Calculated properties

PET-MAD-S 1.6+D3(BJ) (machine-learned potential) gives orthorhombic FI₃ (Cmc2₁, orthorhombic) an E_form of -0.7 eV per atom.

PBEsol predicts that orthorhombic Ga₃Pd (Cmcm, orthorhombic) (remark: doubtful: it relaxed to a cell whose proportions differ from the given one's by over 8%; without LO-TO splitting) has an ω_max(Γ) of 275 cm-1.

MS0 predicts that MoSiGe (P3212) (remark: doubtful: the gap is so narrow that the bands may be inverted) has a mh* (harmonic average over directions) of 0.498 m₀.

vdW-DF3-opt2 gives α-AuTi (+3.38% shear deformation between [110] and [001]) an electronic density of states near the Fermi level (within about 0.2 eV) of 0.529 states/eV per atom, a mean magnitude of the group velocity on the Fermi surface of 4.116 10⁵ m/s, a ΔE vs. the undeformed cell of 5.687 meV/atom and a shear stress component of 3.211 GPa.

B3LYP+SOC predicts that Sr2ZnO2Br2 (C2/m) (+1% biaxial strain in the (100) plane) has a calculated Eg (direct) of 5.416 eV.

LDA gives trigonal BaO₆WZr (P312, trigonal) a mh* (harmonic average over directions) of 1.138 m₀.

PBEsol gives orthorhombic As₂Ga₆P₃Sb (Pmm2, orthorhombic) an E_form of -0.3 eV per atom.

r²SCAN gives WC-type MoP a cell volume per atom of 14 Å3/atom. When it is measured, the volume is 14.35 Å³/atom (diffraction).

GFN1-xTB (tight binding) predicts that orthorhombic B₂NP (Pmc2₁, orthorhombic) has a lowest zone-center optical phonon frequency (negative if imaginary) of 241.9 cm-1.

HSE06 predicts that tetragonal LiNaO₄Te (I-4, tetragonal) has a calculated Eg (direct) of 5.036 eV.

LDA gives beta-Mg3As2 (P-3m1) a calculated Eg (direct) of 1.014 eV. Measurements on Mg3As2 (cubic, Ia-3) find a band gap of 2.6 eV.

HISS predicts that hexagonal CaF₆KY (P-6, hexagonal) has a calculated VBM–CBM gap of 10.8 eV.

r²SCAN gives orthorhombic B₄VZr (Immm, orthorhombic) (at the lattice parameters of TaVB₄) an EPC constant λ of 0.267 and a mean free path of electrons at 300 K of 12.87 nm.

PBEsol gives orthorhombic Cl₆CsPb₂Rb (Pmn2₁, orthorhombic) a cell volume per atom of 31 Å3/atom.

r²SCAN gives tetragonal Br₂Cl₄Cs₂Mo (I4/mmm, tetragonal) a calculated VBM–CBM gap of 0.2 eV.

PET-OMat-S (machine-learned potential) predicts that tetragonal Al₂GeMgN₄ (I-42m, tetragonal) has a lowest zone-center optical phonon frequency (negative if imaginary) of 277.2 cm-1, an average κL at 300 K of 72.83 W m⁻¹ K⁻¹, a κph(300 K) perpendicular to the c axis of 75.10 W m⁻¹ K⁻¹, a c-axis phonon thermal conductivity κph at T = 300 K of 68.31 W m⁻¹ K⁻¹ and a directionally averaged lattice thermal conductivity at 300 K without isotope scattering of 81.98 W m⁻¹ K⁻¹.

HSE06 gives monoclinic CrNbO₆Sr₂ (C2/m, monoclinic) (remark: not the ground state) a lowest zone-center optical phonon frequency (negative if imaginary) of 27.43 cm-1.

HSE06+D3(BJ) predicts that trigonal S₂Se₄TiZr₂ (P-3m1, trigonal) has a calculated VBM–CBM gap of 0.4 eV.

HSE06 gives Ga4NAs3 (Amm2) (on the lattice of Al4NAs3) a calculated VBM–CBM gap of 0.0 eV.

r²SCAN gives HfAsSb (P4/nmm) a cell volume per atom of 22 Å3/atom.

r²SCAN predicts that Mg2Y2LuIn (P-3m1) (+1.5% biaxial strain in the (0001) plane, other dimensions held) has a mean nearest-neighbour (NN) spacing of 3.175 Å, a shortest Mg–X distance (X in the first shell) of 3.139 Å and a longest Mg–neighbour distance in the first coordination sphere of 3.827 Å.

HISS predicts that L12-ordered Au₃Cu (+1.2% shear deformation between [110] and [001]) (remark: doubtful: the k-mesh, or the interpolation on it, may be too coarse) has an electronic density of states near the Fermi level (within about 0.2 eV) of 0.267 states/eV per atom and a mean magnitude of the group velocity on the Fermi surface of 10.24 10⁵ m/s.

LDA predicts that monoclinic ClCs₅F₄ (C2/m, monoclinic) has a cell volume per atom of 26 Å3/atom.

evGW0@PBEsol predicts that tetragonal AgBO₄Si (I-4, tetragonal) has a calculated VBM–CBM gap of 5.3 eV.